compound; space group; method; V_0 (MLIP-relaxed structure) [Å³ per atom]; E_f (MLIP energies, MLIP-relaxed geometries) [eV/atom]; ΔE_MLIP vs. competing phases (all phases MLIP-relaxed) [meV atom⁻¹]; lab value
Y2HfTe5; P-1; the learned potential PET-MAD, at its own relaxed structure and not DFT's; 34.67; -1.413; 38; -
Ga (gallium); Immm; the learned potential PET-MAD, at its own relaxed structure and not DFT's; 19.97; 0.017; 17; Ga (Cmcm): volume 18.68 Å³/atom (257 K, diffraction)
Lu₂TiO₅; Pnma; the learned potential PET-MAD, at its own relaxed structure and not DFT's; 12.72; -3.718; -7; -
Zn₃Ge₃N₂; P1; the learned potential PET-MAD, at its own relaxed structure and not DFT's; 14.88; -0.029; 144; -
SrSnF₆; R3̄c; the learned potential PET-MAD, at its own relaxed structure and not DFT's; 17.83; -3.318; 23; -
Gd₈Zr₇O₂₆; P1̄; the learned potential PET-OMATPES, at its own relaxed structure and not DFT's; 13.43; -3.718; 58; -
Zn₅In₂O₈; P2₁/m; the learned potential PET-MAD, at its own relaxed structure and not DFT's; 12.46; -1.683; 43; -
Sr₃RuSb₃; P1̄; the learned potential PET-MAD, at its own relaxed structure and not DFT's; 31.89; -0.916; 93; -
NbMnSi; F-43m; the learned potential PET-OMATPES, at its own relaxed structure and not DFT's; 16.35; -0.082; 541; NbMnSi (P-62m): volume 14.07 Å³/atom (diffraction)
Sr₇Sn₂O₉; P3̄; the learned potential PET-MAD, at its own relaxed structure and not DFT's; 17.69; -2.581; 114; -
TiO₂ (titania); Cmc2₁; the learned potential PET-MAD, at its own relaxed structure and not DFT's; 10.77; -3.281; 60; "TiO2 (P42/mnm): volume 10.40 Å³/atom (diffraction); TiO2 (rutile, P42/mnm): formation enthalpy -912.7 kJ/mol, or -3.153 eV/atom (298 K)"
Pt₃Sb₂; Ibam; the learned potential PET-MAD, at its own relaxed structure and not DFT's; 19.44; -0.362; 40; -
Ti₃B₂; Pnma; the learned potential PET-MAD, at its own relaxed structure and not DFT's; 12.52; -0.590; 148; -
NaSc₈Ga₃O₁₆; R3m; the learned potential PET-MAD, at its own relaxed structure and not DFT's; 13.13; -3.231; 83; -
MgAlNbO₅; P1̄; the learned potential PET-MAD, at its own relaxed structure and not DFT's; 10.30; -3.080; 29; -
Sr3As2; Pnma; the learned potential PET-MAD, at its own relaxed structure and not DFT's; 32.50; -1.336; 26; Sr3As2 (phase not stated): formation enthalpy -147.3 kcal/mol, or -1.278 eV/atom (298 K)
Ca₄Ga₅As; Cm; the learned potential PET-MAD, at its own relaxed structure and not DFT's; 22.65; -0.718; 76; -
CeNb₂Sb₄; C2/m; the learned potential PET-OMATPES, at its own relaxed structure and not DFT's; 26.32; -0.483; 162; -
ZrF₄ (zirconium fluoride); Imma; the learned potential PET-MAD, at its own relaxed structure and not DFT's; 12.50; -4.012; 43; "ZrF4 (P42/m): volume 12.04 Å³/atom (293 K, diffraction); ZrF4 (β, monoclinic, C2/c): formation enthalpy -456.8 kcal/mol, or -3.962 eV/atom (single crystal, 298.15 K)"
AlGe; R3̄m; the learned potential PET-MAD, at its own relaxed structure and not DFT's; 22.22; 0.097; 97; -
Y₂MnTe₄; Fd3̄m; the learned potential PET-OMATPES, at its own relaxed structure and not DFT's; 34.58; -1.411; -1; -
Y₂TaTe₅; P1̄; the learned potential PET-MAD, at its own relaxed structure and not DFT's; 33.42; -1.145; 92; -
Zn₃As₂ (zinc arsenide); R3m; the learned potential PET-MAD, at its own relaxed structure and not DFT's; 20.29; -0.193; 37; "Zn3As2 (Pn-3m): volume 19.61 Å³/atom (diffraction); Zn3As2 (phase not stated): formation enthalpy -0.279 eV/atom (298 K)"
CaSnS₂; Pm; the learned potential PET-MAD, at its own relaxed structure and not DFT's; 24.28; -1.415; 55; -
Nb2Ge; P42/mnm; the learned potential PET-MAD, at its own relaxed structure and not DFT's; 16.87; -0.326; 180; -
La3Ge2; P4/nmm; the learned potential PET-MAD, at its own relaxed structure and not DFT's; 30.54; -0.762; 142; -
ScBi (scandium bismuthide); P6₃/mmc; the learned potential PET-MAD, at its own relaxed structure and not DFT's; 27.92; -0.836; 23; -
beta-AgVO3; C2/m; the learned potential PET-OMATPES, at its own relaxed structure and not DFT's; 13.48; -1.766; 34; AgVO3 (C2/c): volume 14.08 Å³/atom (diffraction)
Ba₂CuBO₅; P2/m; the learned potential PET-MAD, at its own relaxed structure and not DFT's; 16.03; -2.399; 36; -
NbGe₂ (niobium digermanide); Fddd; the learned potential PET-MAD, at its own relaxed structure and not DFT's; 16.17; -0.333; -38; NbGe2 (P6222): formation enthalpy -20.8 kcal/mol (298 K)
W₃Sb₇; Im3̄m; the learned potential PET-MAD, at its own relaxed structure and not DFT's; 22.54; 0.185; 185; -
Sc₂Te₃ (scandium(III) telluride); R3̄c; the learned potential PET-MAD, at its own relaxed structure and not DFT's; 30.67; -1.430; 31; Sc2Te3 (Fddd): volume 29.41 Å³/atom (298 K, diffraction)